First-principles data

PBEsol predicts that Rb2DyCuCl6 (space group Fm-3m) has a magnetization M of 0.50 μB per atom.

MACE-MPA-0+D3(BJ) (machine-learned potential) gives YSc4N5 (space group R-3m) a B0 of 190 GPa.

PBEsol gives SrCdF4 (space group P4/mmm) an average electron effective mass of 0.49 m₀.

PBE predicts that Rb3Na2Br5 (space group I4/mmm) (at 2 GPa) has a mh* (harmonic average over directions) of 1.466 m₀.

PBE gives Ta4NbC5 (space group R-3m) a density of states within about 0.2 eV of the Fermi energy of 0.355 states/eV per atom.

GFN1-xTB (tight binding) predicts that MoSSe (space group P-6m2) (+6.75% shear strain between [11-20] and [1-100]) (remark: without LO-TO splitting) has an ω_max(Γ) of 390 cm⁻¹. Experiment gives MoSSe (Janus 2H-type monolayer, P3m1) a highest zone-centre phonon of 441 cm⁻¹ (monolayer, 298 K, Raman).

r2SCAN predicts that CaRuO3 (space group Imma) has a magnetization M of 0.40 μB per atom.

rigid-ion Morse (force field) predicts that Sr2CaO3 (space group P-3m1) (+2.4% biaxial strain in the (0001) plane) (remark: without LO-TO splitting) has an ω_max(Γ) of 486 cm⁻¹.

PBEsol predicts that rhombohedral Al4C3 (+1% uniaxial strain along [0001]) has an average volume per atom of 11.6 Å^3/atom. Experiment gives unstrained Al4C3 (R-3m) a volume of 11.42 Å³/atom (diffraction).

PBEsol gives Si2CGe (space group R3m) a N(EF) of 0.223 states/eV per atom and an average band velocity magnitude at EF of 8.056 10⁵ m/s.

PBE+D3(BJ) gives In2BiF (space group P4/nmm) (-2.4% biaxial strain in the (001) plane, other dimensions held) a density of states within about 0.2 eV of the Fermi energy of 0.263 states/eV per atom, an energy difference ΔE with respect to the unstrained lattice of 7.745 meV atom⁻¹ and an avg. in-plane stress (+ = tension) of -1.822 GPa.

PBE predicts that ZrTa3C4 (space group R-3m) has an average volume per atom of 11.6 Å^3/atom.

GFN1-xTB (tight binding) gives BAs (space group P63/mmc) a lowest optical phonon frequency at Γ (imaginary shown as negative) of -205.1 cm⁻¹.

GFN1-xTB (tight binding) gives PbSi4C5 (space group R3m) (+2.4% biaxial strain in the (0001) plane) a calculated lowest direct band-gap energy E_dir of 2.467 eV.

PBEsol gives antiperovskite Sc3AlC a formation energy of -0.62 eV atom⁻¹.

PET-OMAD-S (machine-learned potential) gives HfZrO4 (space group P-4m2) (-1.5% uniaxial strain along [001]) a lowest optical phonon frequency at Γ (imaginary shown as negative) of 109.1 cm⁻¹.